Calculated properties

When Rh/Ru/Ir(111) at −1% strain, 50 °C is calculated with RPBE harmonic vibrations, the ν(M–CO) of atop CO is 472 1/cm. We ran our DFT code (PBEsol) on Si: silicon with 3 Ag and 1 H added, structure a736f1 and found that its net change in energy since the start is -1.32 eV. When rhombohedral Ac4KAsTe4 [R-3m] is calculated with r2SCAN, the ΔEf is -1.79 eV/atom. When Ba2HfZrO6 [Fm-3m] is calculated with r2SCAN, the ρ_calc is 7.22 g/cc, the energy relative to competing phases is 0 meV per atom and the cohesive energy is 6.94 eV/atom. When the (001) surface plane of orthorhombic RaRhGe (radium rhodium germanide) [Pnma] is calculated with r2SCAN, the work function is 1.96 eV. We ran HSE06 on threefold-coordinated oxygen vacancy adjacent to Sn in polar HfO2 at Δμ(O) = −2 eV and found that its thermal trap depth of the first electron is 3.28 eV, its E_opt of the first trapped electron is 4.78 eV and its E_bind is 0.171 eV. When a crystal of GaAs with zinc doping of 10^17.4 per cm³, thermally annealed at 375 °C following 1000 °C growth at anion share 0 under hydrogen at 10^−1.5 bar is calculated with VASP (PBEsol with hybrid band edges), the decimal logarithm of the hole number density per cubic centimetre is 17.41, the log₁₀ of the charge carried by compensating defects in e per cm³ is 14.27, the decimal logarithm of the solubility in atoms per cubic centimetre is 19.63 and the dopant supersaturation is -1.01 eV. When rhombohedral Li8HfO6 (lithium hafnium oxide) [R-3] is calculated with r2SCAN, the magnetic moment is 0.00 Bohr magnetons per atom. When orthorhombic NbPS [Immm] is calculated with r2SCAN, the mean atomic volume is 16.4 Å^3/atom. When it is measured, the volume is 16.08 Å³/atom (diffraction). When orthorhombic HfPSe [Pnma] is calculated with r2SCAN, the magnetic moment is 0.00 Bohr magnetons per atom. We ran HSE06 on monoclinic TaSbO5 [Cc] and found that its calculated E_gap is 4.14 eV. When monoclinic LaB4N5(10-1) [P21] is calculated with r2SCAN+rVV10, the specific surface energy is 0.91 J/m2.